- HgC$_2$NH$_8$Br$_3$ (No. 11): HSE computed bandgap energy 3.8 eV
- Cs2RbSr2Cl7 (I4/mmm): r2SCAN+rVV10 Sr–Cl nearest-neighbor distance 2.80 Å, Cs–Cl nearest-neighbor distance 3.36 Å, Rb–Cl nearest-neighbor distance 3.86 Å
- wurtz-kesterite Li$_2$ZnGeSe$_4$: r²SCAN volume 23 A^3/atom; vs lab value: volume 23.15 Å³/atom (296 K, diffraction)
- Tl3BiTe (P21/m): r2SCAN+rVV10 imaginary part of the dielectric constant due to interband transitions at 3 eV 21, imaginary part of the dielectric constant due to interband transitions at 5 eV 4.6
- yttrium platinum silicide (Y$_3$Pt$_4$Si$_6$) (No. 11): r²SCAN formation energy -1.1 eV atom⁻¹
- SrTaO3 (Pnma): r²SCAN reflectance at a wavelength of 450 nm 6 %, reflectance at a wavelength of 550 nm 16 %, reflectance at a wavelength of 633 nm 81 %, reflectance at a wavelength of 650 nm 84 %
- Y-Co-Sn compound YCoSn (No. 62): r²SCAN total DOS at the Fermi energy calculated with SOC 0.54 per eV per atom
- Ca4SmO(BO3)3 (Cm): r2SCAN shifted to the HSE06 gap (remark: 4f levels left out) energy at which direct absorption first reaches 1 per micrometre 6.87 eV, computed E$_{onset}$ − E$_g$ 0.71 eV, energy at which direct absorption first reaches 10 per micrometre 7.42 eV, direct optical absorption coefficient α at λ = 589 nm 0.00 per μm, photovoltaic efficiency limit of a 0.5 μm film from direct optical transitions 0.0 %